compound  space group  system  method  remark  result  lab value
FeCo$_2$Ni  P4/mmm, tetragonal  -  PBEsol  -  ρ$_{calc}$ 9.030 g cm⁻³; avg. NN distance r$_{NN}$ 2.465 Å; unit-cell parameter a 3.486 Å; c 3.518 Å; average Ni-site bond length (12 nearest neighbors) 2.472 Å  -
barium indium niobate  P4/mmm, tetragonal  3 GPa  PBE  -  atomic volume 14 Å³ per atom  -
Zr$_2$CSi  R$\bar{3}$m, rhombohedral  2 GPa  PBE  doubtful  atomic volume 16 Å³ per atom  -
Pb$_3$TiZr$_2$O$_9$  Cmmm, orthorhombic  -  PBEsol  -  average electron effective mass 0.53 m₀  -
ScNbPS$_2$  R3m, rhombohedral  -  PBE+D3(BJ)  -  electronic density of states near the Fermi level (within about 0.2 eV) 0.451 states/eV per atom  -
ordered Sr$_{0.5}$Ba$_{0.5}$PbS$_3$  I$\bar{4}$2m, tetragonal  3 GPa  PBEsol  doubtful  electronic density of states near the Fermi level (within about 0.2 eV) 0.097 states/eV per atom  -
tungsten disulfide  P6$_3$/mmc, hexagonal  3 GPa  PET-OMat-S (machine-learned potential)  doubtful: it includes the strain energy of another functional's geometry  relative enthalpy ΔH vs. the R3m polymorph -3.56 meV per atom  -
Cd$_2$AsCl  P3m1, trigonal  (0001) plane strained biaxially by -2.4%  PBE  -  atomic volume 30 Å³ per atom  -
PtPd2NiGe4  Pm  -0.75% biaxial strain in the (001) plane  PET-OMat-S (machine-learned potential)  -  atomic volume 16 Å³ per atom  -
Zn$_6$SSe$_5$  Cm, monoclinic  -  vdW-DF-cx+U  -  harmonic mean of the directional hole effective masses 0.317 m₀  -
ordered AlAs$_{0.875}$Sb$_{0.125}$  Pm, monoclinic  -  HSE06@PBE  -  theoretical E$_g$ (direct) 1.920 eV  -
ordered Zn$_{0.5}$Cd$_{0.5}$WO$_4$  P2, monoclinic  uniaxial strain ∥ [100]: +1.6%  HSE06@PBE  -  theoretical bandgap 4.8 eV  -
CaSi2  I41/amd  -  PBEsol+D3(BJ)  -  electronic density of states near the Fermi level (within about 0.2 eV) 0.250 states/eV per atom; energy relative to the R$\bar{3}$m (form 1) phase -34.38 meV per atom  -
HfZrO4  Pmmn  -  r2SCAN  -  longest O–X distance (X = first-shell neighbor) 2.070 Å  -
SrAl$_2$TiO$_6$  R32, rhombohedral  2.5 GPa  r2SCAN  -  dilatation ΔV/V -1.408 %  -
anatase hafnium oxide  -  -  PBEsol  doubtful: it includes the strain energy of another functional's geometry  ΔE vs. fluorite phase -14.39 meV per atom  -
TiTaWN$_3$  Pm, monoclinic  -  r2SCAN  -  electronic density of states near the Fermi level (within about 0.4 eV) 0.178 states/eV per atom  -
MoW3S2Se6  -  sheet, +1% biaxial strain in its plane  r2SCAN+rVV10  -  harmonic mean of the directional hole effective masses 0.456 m₀; E$_{strained}$ − E$_{unstrained}$ 3.005 meV per atom; mean in-plane 2D stress (positive = tensile) 1.581 N/m  -
CuCd  Pm$\bar{3}$m, cubic  -  PBEsol  -  electronic density of states near the Fermi level (within about 0.2 eV) 0.257 states/eV per atom; Fermi-surface average of v$_F$ 13.99 10⁵ m/s  -
In2Ga6Se5S3  P3m1  -1.5% biaxial strain in the (0001) plane  PET-OMat-S+D3(BJ) (machine-learned potential)  -  E$_{strained}$ − E$_{unstrained}$ 3.847 meV per atom; average in-plane stress (σ$_{xx}$ + σ$_{yy}$)/2 (tensile > 0) -1.713 GPa  -
Bi$_3$SbSe$_3$Te$_3$  Cm, monoclinic  (001)-plane biaxial strain: +3%, cell clamped out of plane  MACE-MPA-0 (machine-learned potential)  -  E$_{strained}$ − E$_{unstrained}$ 7.302 meV per atom; average in-plane stress (σ$_{xx}$ + σ$_{yy}$)/2 (tensile > 0) 0.998 GPa  -
2H-tungsten diselenide  P6$_3$/mmc, hexagonal  (0001) plane strained biaxially by +0.8%  LDA  -  atomic volume 20 Å³ per atom  unstrained WSe2 (P63/mmc): volume 20.15 Å³/atom (diffraction)
ScRe6Sn6  P6/mmm  -  r2SCAN  -  electronic density of states near the Fermi level (within about 0.4 eV) 0.813 states/eV per atom  -
LaNiIn$_2$  Cmmm, orthorhombic  sheared by +1.5% between the [001] and [100] axes  PBEsol  -  avg. NN distance r$_{NN}$ 2.737 Å; shortest bond length from In to its first coordination sphere 2.502 Å; longest In–X distance (X = first-shell neighbor) 2.796 Å  -
FeMn$_2$Ni$_3$  P4mm, tetragonal  -  LDA  doubtful  net magnetic moment μ 0.1 μB per atom  -
MgZn4S5  R3m  -3.6% uniaxial strain along [11-20]  PBEsol  -  theoretical bandgap 2.1 eV  -
HfSiC$_2$  P3m1, trigonal  -  PBEsol  -  ρ$_{calc}$ 7.391 g cm⁻³; avg. NN distance r$_{NN}$ 1.972 Å; unit-cell parameter a 3.305 Å; average Hf-site bond length (4 nearest neighbors) 2.113 Å  -
ordered Sn$_{1.5}$Ge$_{0.5}$SiN$_4$  Pm, monoclinic  uniaxial strain ∥ [001]: +2%  PBE  -  average electron effective mass 0.23 m₀  -
niobium indium carbide MAX phase  P6$_3$/mmc, hexagonal  (11$\bar{2}$0)-plane biaxial strain: +1.5%, cell clamped out of plane  optB86b-vdW  -  electronic density of states near the Fermi level (within about 0.2 eV) 0.478 states/eV per atom  -
ordered Mg$_{0.375}$Zn$_{0.25}$Cd$_{0.375}$Se  Pm, monoclinic  -  HSE06@PBE  -  theoretical E$_g$ (direct) 2.122 eV  -
GeSi$_2$O$_6$  C222, orthorhombic  12 GPa  r2SCAN  -  average electron effective mass 0.56 m₀  -
Mg2SSe  P-4m2  -1% biaxial strain in the (001) plane  PBE  -  atomic volume 25 Å³ per atom  -